According to r²SCAN, Y2Zr2Rh (I4/mmm) (remark: the magnetic order is undecided) has a net magnetization of 0.28 Bohr magnetons per atom.
According to r²SCAN, Sn2CuY (P4/nmm) has a mean atomic volume of 22.4 Å³ per atom.
According to r²SCAN+rVV10, Zn12Cu6Ni (R-3) has a net magnetization of 0.00 Bohr magnetons per atom.
According to r²SCAN+rVV10, kyawthuite (BiSbO4) (C2/c) has a maximum acousto-optic figure of merit M2 for longitudinal waves of 4.21 10⁻¹⁵ s³/kg, a Brillouin figure (n⁷p²/ρv)_max of 95.0 10⁻⁹ m² s/kg, an orientation-averaged dn/dp of 2.93 10⁻³ per GPa and a maximum stress-optic constant C of 8.48 per TPa.
At the Boltzmann equation in r²SCAN+U+rVV10 level, IrFeBr6 (C2) (temperature: 300) shows a mean phonon linewidth normalized by frequency (Γ/ω) at T = 300 K in r2SCAN+U with dispersion corrections of 1.2 % and an off-diagonal share of the phonon thermal conductivity at 300 K in an r2SCAN+U BTE calculation of 1.93 %.
According to r²SCANh, InI2 (Pnna) has a static k value of 15.8.
According to HSE, MnSn2O6 (P42/mnm) has a mean atomic volume of 11.0 Å³ per atom.
According to r²SCAN, Zn2MgS3 (Cmc2_1) has a largest squared coupling factor of the longitudinal thickness mode of 1.3 %, a piezoelectric charge coefficient d33 along the direction of its maximum of 4.5 pC/N, a piezoelectric coefficient e33 along the direction of its maximum of 0.34 C/m2, a maximum effective transverse piezoelectric coefficient e31,f of 0.32 C/m2, a largest g33 over all crystal orientations of 60.9 mV m/N and a highest thin-film figure of merit for energy harvesting (e31,f²/ε) of 1.4 GPa.
At the r²SCAN level, IrAc6O12 (R-3) shows a bulk modulus B of 116 GPa.
At the G0W0@r²SCAN, with spin-orbit coupling where it matters, averaged at 300 K, over all directions level, IrSb2 (P21/c) shows an average electron effective mass (G0W0) of 0.893 m_e.
At the phonons at Γ and the response to a field (r²SCAN) level, SnCa3Se4 (R-3m) (temperature: 600, bands: hse06, carriers: electrons, doping: 19) shows a static dielectric constant εs (AMSET input) of 27.4 and an effective phonon energy for polar optical scattering of 22 meV.
According to HSE, ordered CuInSe0.5S1.5 (C2) has a calculated band gap of 1.18 eV. When CuInSe0.5S1.5 (alloy, I-42d) is measured, the band gap is 1.33 eV (film, 295 K, optical transmission).
At the an independent-particle absorption spectrum (r²SCAN+U, shifted to HSE06's gap) level, FeO (C2/c) (gap: HSE06, wavelength: 496, thickness: 200) shows a calculated absorption onset offset E_onset − Eg of 1.16 eV, a refractive index n (λ = 496 nm) of 2.31 and a birefringence at 496 nm of 0.087. When FeO (wüstite, Fm-3m) is measured, the refractive index is 2.32 (at 589 nm).
According to r²SCAN+DMFT at 600 K with a fixed double counting, IrFe5 (Cmmm) has a relative resistivity variation (assumed scattering rate 1/τ → 0.1/τ) of 10 %, a DMFT power factor in the paramagnetic state at 600 K of 0.1 μW/(cm K²) and a paramagnetic-state electron thermal conductivity at 600 K from dynamical mean-field theory of 19.9 W/mK.
At the PBEsol, from the optical spectrum level, AlB2-type MgB2 (wavelength: 633, thickness: 10) shows a Drude plasma frequency of 7.11 eV. Experiment gives it a plasma energy of 6.3 eV (in the basal plane, 295 K, ellipsometry and reflectivity).
According to r²SCAN, PdY3 (Pnma) has a ΔEf of -0.48 eV/atom.
At the an optimally tuned hybrid with spin-orbit coupling level, HfZnO3 (R-3c) shows a calculated band gap of 5.93 eV.
At the r²SCANh, of the electrons alone, at long wavelengths level, cubic spinel Ga2ZnO4 shows a double refraction of 0.000 and an index of refraction of 1.915. In experiments on Ga2ZnO4 (Fd-3m), the refractive index is 2.074 (spinel, single crystal, at 300 nm, ellipsometry).
According to r²SCAN, the (100) surface plane of Rh2O3(II) has a surface energy of 1.57 J m-2.
At the Boltzmann equation in r²SCAN+U level, pseudobrookite Ti2CoO5 shows an off-diagonal share of the phonon thermal conductivity at 300 K in an r2SCAN+U BTE calculation of 7.51 % and a mean phonon Γ/ω (r2SCAN+U, 300 K) of 3.0 %.
According to r²SCAN+rVV10, Cd3PI2Cl (Pm) has a net magnetization of 0.00 Bohr magnetons per atom.
According to r²SCAN, the (215) surface of TaMo4 (I4/mmm) has a work function of 3.98 eV.
According to r²SCAN, an Al2Ca3O6(3-2-12) slab (R3) has a surface energy of 1.34 J m-2.
According to r²SCAN, the (11-2) surface of Sc2Ti2N3 (C2/m) has a work function of 2.85 eV.